Simulation summary

monoclinic ordered Cd₀.₆Hg₀.₂Zn₀.₂S₀.₂Te₀.₈ [#8] was studied in MACE-MPA-0 (machine-learned potential), where its bulk modulus equals 37 GPa. cubic O6 Ra2 Sb1 Y1 [#225] was studied in BEEF-vdW, where its bulk modulus equals 124 GPa. Within r2SCAN, rhombohedral Pb3 S2 Te2 Zn1 [#160] is found to have a mean electron effective mass of 0.63 electron masses. Ta [Im-3m] was studied in r2SCAN, where its density of states within about 0.4 eV of the Fermi level equals 1.285 states/eV per atom, its Drude plasma energy (mean over directions) equals 8.867 eV and its resistivity times mean free path, ρλ (mean over directions) equals 4.324 10⁻¹⁶ Ω m². In experiments on it, the plasma energy is 6.2 eV. Within r2SCAN, Sc4AgAl3 [Pmmm] is found to have a density of states within about 0.2 eV of the Fermi level of 0.631 states/eV per atom. Within HSE06, hexagonal Ag1 Y1 [#194] is found to have a calculated band gap of 0.00 eV. As measured, Ag1 Y1 (B2 (CsCl type), Pm-3m) has a band gap of 0 eV (a metal, no gap). Within PBEsol, cubic Al1 Cu1 Pt1 Zr1 [#216] is found to have a density of states within about 0.2 eV of the Fermi level of 0.373 states/eV per atom, a mean Fermi velocity of 3.728 10⁵ m/s, a shear modulus (Hill average) of 27.91 GPa, a Young's modulus (Hill average) of 79.36 GPa, an elastic constant C11 of 192.8 GPa and an elastic constant C12 of 156.8 GPa. Within r2SCAN, monoclinic ordered KGa₀.₅Al₀.₅O₂ [#10] is found to have a formation energy of -2.24 eV per atom. orthorhombic Al1 Ga2 Sb3 [#21] was studied in evGW@r²SCAN, where its calculated smallest direct gap equals 1.344 eV. Within r2SCAN, tetragonal Ca1 F4 Rb2 [#139] is found to have a mean electron effective mass of 0.53 electron masses. Within SevenNet-0 (machine-learned potential), hexagonal C2 Ti3 V1 [#194] is found to have a shear modulus (Hill average) of 54.07 GPa, a Young's modulus (Hill average) of 142.9 GPa, an elastic constant C11 of 298.6 GPa, an elastic constant C12 of 107.7 GPa, an elastic constant C13 of 71.36 GPa and an elastic constant C33 of 167.4 GPa. Within HSE06, orthorhombic As1 Bi1 Cs4 Sb4 [#42] is found to have a mean electron effective mass of 1.44 electron masses. Within PET-OMAD-S (machine-learned potential), monoclinic As1 Hf4 P1 Te4 [#12] (remark: doubtful: it includes the strain energy of another functional's geometry) is found to have a formation energy of -1.01 eV per atom. corundum-type Ga₂O₃ (-2.4% biaxial strain in the (10-10) plane) was studied in r²SCAN+D3(BJ)-ATM, where its mean electronic relative permittivity equals 3.951 and its long-wavelength refractive index (mean over directions) equals 1.988. Experiment gives Ga2O3 (R-3c) a refractive index of 2.01 (film, 269 nm, at 633 nm, spectroscopic ellipsometry). Experiment gives unstrained Ga2O3 (α, corundum, R-3c) an electronic permittivity of 3.69. tetragonal Cd2 Mg3 Te6 Zn1 [#115] was studied in PET-OMat-S (machine-learned potential), where its elastic constant C44 equals 18.62 GPa, its Poisson's ratio (Hill average) equals 0.330, its longitudinal speed of sound in a polycrystal equals 3.450 km/s, its transverse speed of sound in a polycrystal equals 1.740 km/s and its elastic Debye temperature equals 178.8 K. Within r2SCAN, tetragonal ordered MgSn₀.₅Si₀.₅P₂ [#82] is found to have a longitudinal speed of sound in a polycrystal of 6.324 km/s, a transverse speed of sound in a polycrystal of 3.417 km/s and an elastic Debye temperature of 400.4 K. Within PBEsol, rhombohedral Cu3 K1 P2 Rb2 [#166] is found to have a bulk modulus of 27 GPa. Within PET-OMAD-S (machine-learned potential), tetragonal Br4 Pd1 Rb2 [#139] is found to have a volume of 36.6 Å³ per atom. chalcopyrite MgSiP₂ was studied in HSE06, where its calculated band gap equals 2.03 eV. In experiments on MgSiP2 (I-42d), the band gap is 2.34 eV (chalcopyrite, UV-vis-NIR transmittance). Within PBEsol+D3(BJ), MgGeO₃ ilmenite is found to have a calculated band gap of 3.66 eV. Experiment gives MgGeO3 (Pbca) an optical gap of 5.68 eV (polycrystal, 295 K, diffuse reflectance). Within r²SCAN+D3(BJ), monoclinic ordered Rb₀.₅K₀.₅BiF₄ [#12] is found to have a calculated smallest direct gap of 5.257 eV. Within PBEsol, tetragonal Ca1 K1 O2 Rb1 [#107] is found to have a volume of 24.3 Å³ per atom. tetragonal Ag1 Al2 Cu1 Te4 [#121] was studied in PET-OMat-S+D3(BJ) (machine-learned potential), where its shear modulus (Hill average) equals 16.81 GPa, its Young's modulus (Hill average) equals 45.62 GPa, its elastic constant C11 equals 66.13 GPa, its elastic constant C12 equals 48.88 GPa, its elastic constant C13 equals 45.02 GPa and its elastic constant C33 equals 69.63 GPa. Within r2SCAN, rhombohedral K1 La1 Te2 [#166] is found to have a calculated smallest direct gap of 2.507 eV. Within MACE-MPA-0 (machine-learned potential), Zr2VMo [R-3m] is found to have an elastic constant C44 of 34.75 GPa, a Poisson's ratio (Hill average) of 0.416, a longitudinal speed of sound in a polycrystal of 4.609 km/s, a transverse speed of sound in a polycrystal of 1.750 km/s and an elastic Debye temperature of 222.8 K. FrScO2 [P63/mmc] was studied in r²SCAN+D3(BJ)-ATM, where its hole mass (harmonic mean over directions) equals 0.880 m_e. alpha-TiBr₃ was studied in r²SCAN+D3(BJ), where its density equals 4.254 g/cm³, its mean distance to the nearest neighbour equals 2.575 Å, its lattice constant a equals 6.465 Å, its lattice constant c equals 18.61 Å and its mean distance from Ti to its 6 nearest neighbours equals 2.576 Å. Measurements on it find a density of 4.24 g/cm³ (rhombohedral, X-ray diffraction) and a = 6.46, c = 18.64 Å (DO5). rhombohedral Pb1 Se3 Te2 Zn4 [#160] was studied in PBEsol, where its volume equals 26.9 Å³ per atom. Within PBEsol, monoclinic In1 Na2 Sb1 Te4 [#10] is found to have a bulk modulus of 31 GPa. Within SCAN, V6N [P-31m] is found to have a formation energy of -0.33 eV per atom. Within PBEsol, Ag2ZnSiS2TeSe [P1] is found to have a mean electron effective mass of 0.13 electron masses. Within HISS+SOC, cubic Mg1 Pt3 [#221] is found to have a volume of 14.8 Å³ per atom. Experiment gives Mg1 Pt3 (P4/mmm) a volume of 14.00 Å³/atom (diffraction).